Simulation summary

Compound	Symmetry	Case	Method	Remark	Result	expt.
Cu-Co compound Cu7Co	Fm-3m	-	PBEsol	not the ground state	frequency of the lowest Γ-point optical mode (negative values denote imaginary frequencies) 126.0 1/cm	-
LiTiRuSb (lithium titanium ruthenium antimonide)	F-43m	-	LDA	-	directionally averaged hole effective mass (harmonic mean) 0.788 mₑ	-
Sm2ZnIn	P4/mmm	-	r2SCAN	-	density of states N(E) averaged over approximately EF ± 0.2 eV 2.558 states/eV per atom; average electron speed at the Fermi level 1.112 10⁵ m/s; spin polarization P close to the Fermi level 79.20 %; maximum atom-resolved spin moment 5.728 Bohr magnetons	-
PbCd2SrTeSe3	Pm	-	GW (G₀W₀@HSE06)	-	calculated band gap 2.22 eV	-
PbCd4Se5 (lead cadmium selenide)	Imm2	[100], [010] shear strain component = +5.4%	PBEsol+D3(BJ)	-	strain energy 1.461 meV/atom; τ 0.296 GPa	-
Nb-Ti-Mo compound NbTiMo4	Cmm2	-	HSE06	-	calculated band gap 0.00 eV	-
Al4P2AsSb	P3m1	-	HSE06	doubtful	me* 0.35 mₑ	-
Cr2InGaO8 (chromium indium gallium oxide)	Imm2	fixed Mo2InGaO8 cell	PBEsol	-	density of states N(E) averaged over approximately EF ± 0.4 eV 0.395 states/eV per atom; spin polarization P close to the Fermi level 93.41 %; maximum atom-resolved spin moment 1.313 Bohr magnetons	-
AuBO2	Cc	on the lattice of AgBO2	MGGAC	-	calculated band gap 1.01 eV	-
Sr2RuAgSi2 (strontium ruthenium silver silicide)	P-4m2	-	PBEsol	-	ρ(300 K) 34.0 μΩ cm	-
GaIn3NSb3	R3m	-	PET-MAD-S 1.6 (machine-learned potential)	-	frequency of the lowest Γ-point optical mode (negative values denote imaginary frequencies) 27.53 1/cm	-
K6O2S	P-31m	-	HSE06	-	formation enthalpy -1.00 eV per atom	-
cubic mercury difluoride	-	-	PET-MAD-S 1.6 (machine-learned potential)	-	formation enthalpy -1.63 eV per atom	formation enthalpy = -105 kcal/mol (298 K)
In2GaAlAs4	Pmm2	-	PBEsol	-	frequency of the lowest Γ-point optical mode (negative values denote imaginary frequencies) 45.96 1/cm; κl,avg (300 K) 13.42 W m-1 K-1; average lattice thermal conductivity of the isotopically pure crystal at 300 K 13.47 W m-1 K-1	-
Ti3Ir2PtAl3	P-62m	-	HSE06	-	bulk modulus B0 195 GPa	-
SrBi2O4 (strontium bismuth oxide)	R-3m	uniaxially strained by +4.5% along [11-20]	r2SCAN+D3(BJ)	doubtful: this method may have relaxed the cell to another structure than the given one; without LO-TO splitting	top zone-centre optical mode 700 1/cm	-
ordered Si0.5Ge0.5	P-3m1	+1.5% (0001) biaxial strain	M05	-	calculated band gap 1.47 eV	Si0.5Ge0.5 (alloy, amorphous): optical gap = 1.43 eV (film, hydrogenated a-Si,Ge:H, about 50 at.% Ge, magnetron sputtered, Tauc plot)
zinc gallium oxide	Cmcm	-	PBEsol+D3	-	me* 0.20 mₑ	-
MgCdZn2S4	R3m	-3.6% uniaxial strain along [11-20]	SevenNet-l3i5 (machine-learned potential)	-	strain energy 5.736 meV/atom; σ_uniaxial (tensile > 0) -2.299 GPa	-
ordered CGe0.4Si0.6	R3m	-	r2SCAN	-	formation enthalpy 0.58 eV per atom	-
BaHfN2O8	C2/m	-	r2SCAN	doubtful	directionally averaged hole effective mass (harmonic mean) 1.901 mₑ	-
In2GaN3 (indium gallium nitride)	P-3m1	+1% (0001) biaxial strain	HSE06@PBE	-	calculated band gap 1.20 eV	-
Nb-W compound NbW3	Immm	-	r2SCAN	-	volume 16.3 Å³/atom	-
Mn-Re-Rh-Al compound MnReRh4Al6	I4/mmm	-	LDA	doubtful: it includes the strain energy of another functional's geometry	MnRh2Al3–ReRh2Al3 mixing energy (P4/mmm endmembers as reference) -15.74 meV/atom	-
NaCaAlH6 (sodium calcium aluminum hydride)	F-43m	-	LDA (VWN)	-	calculated band gap 1.79 eV	-
TiW2RuN4 (titanium tungsten ruthenium nitride)	P-3m1	-	PBEsol	without LO-TO splitting	top zone-centre optical mode 602 1/cm	-
ZrTi5N6 (zirconium titanium nitride)	P-3m1	-	GFN1-xTB (tight binding)	-	volume 9.3 Å³/atom	-
lanthanum scandium oxide	Imma	-	DD-RSH-CAM	-	calculated band gap 6.71 eV	LaScO3 (Pnma): band gap = 6.0 eV (onset of optical conductivity)
ordered Cd0.25Hg0.75Te	I-42m	at 2 GPa	LAK	-	volume 36.0 Å³/atom	-
Zn2GaAl	C2/m	-	PBEsol	-	volume 15.4 Å³/atom	-
NiPd3Zn4As4 (nickel palladium zinc arsenide)	P-43m	-	r2SCAN	-	calculated band gap 0.00 eV	-
Pd3Ni3GeSi2	P-6	-	PBEsol	-	density of states N(E) averaged over approximately EF ± 0.2 eV 0.260 states/eV per atom; Hill shear modulus 65.22 GPa; Young's modulus E in the Hill approximation 176.6 GPa; elastic tensor component C11 277.1 GPa; elastic tensor component C12 145.2 GPa; elastic tensor component C13 183.9 GPa	-